Simulation summary

r2SCAN meta-GGA gives Ta5MnFe6Sb6 (P-4m2, #115) (remark: the magnetic order is undecided) a maximum magnetic moment on an individual atom of 3.74 μB, a Js of 0.08 T, a magnitude of the spin polarization at the Fermi level of 100 % and a min(E_non-FM) − EFM of 0.0 meV per magnetic atom.
r2SCAN+rVV10 predicts that Au3Sn2Sb (P6_3/mmc, #194) has a D_calc of 11.47 g/cm³, a formation energy ΔEcp relative to the most competing phases of 22 meV atom⁻¹, a cohesive energy per atom of 3.61 eV/atom and a D(EF) of 0.44 per eV per atom.
r2SCAN meta-GGA gives Be2AlVO6 (P-1, #2) a D_calc of 3.78 g/cm³, a formation energy ΔEcp relative to the most competing phases of 96 meV atom⁻¹ and a cohesive energy per atom of 6.10 eV/atom.
r2SCAN meta-GGA gives the (010) surface plane of lithiowodginite (LiTa3O8) a surface energy γ of 1.2 J/m2.
In experiments on CuAlTe2 (I-42d), the band gap is 2.06 eV. HSE06 hybrid DFT predicts that chalcopyrite CuAlTe2 has a calculated band gap of 2.2 eV.
Boltzmann equation in r2SCAN gives Zn2SiO4-II (temperature: 300) an isotropic average of the lattice thermal conductivity at 300 K at the r2SCAN level of 10.5 W m-1 K-1, a lowest principal lattice thermal conductivity at 300 K from the phonon Boltzmann equation with r2SCAN force constants of 10.22 W m-1 K-1, an anisotropy factor κ_lat(max)/κ_lat(min) at T = 300 K from the BTE with the r2SCAN meta-GGA of 1.08, an average frequency-normalised phonon linewidth at 300 K (Boltzmann transport, r2SCAN) of 1.31 % and a wave-like tunneling fraction of the lattice thermal conductivity at 300 K from the Boltzmann transport equation with r2SCAN of 2.50 %.
HSE06 hybrid DFT gives MgZnGeO4 (Imma) an assured electron density-of-states effective mass (HSE06) of 0.30 m0 and a minimum vertical separation between the two lowest conduction bands near the CBM (HSE06, up to 5 eV) of 2.30 eV.
r2SCAN meta-GGA predicts that CsHo2Te3 (P-6m2, #187) has a compression modulus of 35 GPa.
r2SCAN meta-GGA predicts that LaY2Ga (P4/mmm, #123) has a highest zone-centre vibrational wavenumber excluding the longitudinal-optical (LO) shift of 156 1/cm, a frequency of the lowest-lying optical mode of 91 1/cm and a La vibrational wavenumber (in phase with its own images) of 80 1/cm.
r2SCAN meta-GGA predicts that the (121) surface plane of LuAlO3 (Pnma, #62) has a surface energy γ of 1.7 J/m2.
Experimentally, HfZn2 (Fd-3m) has a volume of 16.34 Å³/atom (diffraction). DFT (PBEsol) gives HfZn2 (P6_3/mmc, #194) a volume per atom of 16 Å^3/atom.
r2SCAN+rVV10 gives BaPtH3 (I4/mmm, #139) a net spin moment of 0.0 μB per atom.
HSE06 hybrid DFT predicts that CuSbTeSe (P21/m) has a net spin moment of 0.0 μB per atom.
r2SCAN+D4 predicts that ZrSe2 (R-3m, #166) has a net spin moment of 0.0 μB per atom.
HSE06 hybrid DFT gives GaAsHI (P3m1, #156) a calculated Eg (direct) of 1.06 eV and a calculated band gap including spin-orbit coupling of 0.73 eV.
r2SCAN+rVV10 gives the (11-22) surface plane of CaNiCo2O6 (P-31m, #162) (spin polarization neglected) a surface energy γ of 1.4 J/m2.
r2SCAN meta-GGA gives the (110) surface of Au3Ge2Si3P6 (I-43m) (remark: perhaps lowered by a distortion) a surface energy γ of 0.9 J/m2.
AMSET without the carriers' screening of phonons (r2SCAN's bands fitted to HSE06's, with spin-orbit coupling) predicts that Cu9Sc5Se12 (Cm) (temperature: 300, bands: hse06, carriers: electrons, doping: 19) has a Seebeck coefficient calculated with AMSET at 300 K and an electron concentration of 10¹⁹ cm⁻³ of -368 uV/K, an n-type PF_max at 300 K calculated with AMSET of 11.9 μW/(cm K²), an AMSET-calculated best-axis power factor (PF) at 300 K, maximized over electron concentration of 17.6 μW/(cm K²), an AMSET n-type PF_best/PF_worst at 300 K and the optimal doping for the best axis of 8.2 and a maximum n-type thermoelectric figure of merit at 300 K for an assumed κL of 0.30.
r2SCAN meta-GGA gives ZnP2N4 (I-42d, #122) a D_calc of 4.49 g/cm³ and a cohesive energy per atom of 4.32 eV/atom.
strained cells' levels (r2SCAN, without spin-orbit coupling) predicts that ordered Sn0.5Ge0.5Te (P2_1/m, #11) has a deformation potential Ξ of the conduction band of 4.3 eV.
r2SCANh gives NaBiTi2O6 (R3) a volume per atom of 12 Å^3/atom.
HSE06 hybrid DFT gives SnAs (Pnnm, #58) a calculated band gap of 0.0 eV.
DFT (PBEsol) predicts that the (100) surface of Ta6AlSn (Pm-3) has a surface energy γ of 2.3 J/m2.
r2SCAN meta-GGA predicts that CuBeSi (F-43m) has a compression modulus of 116 GPa.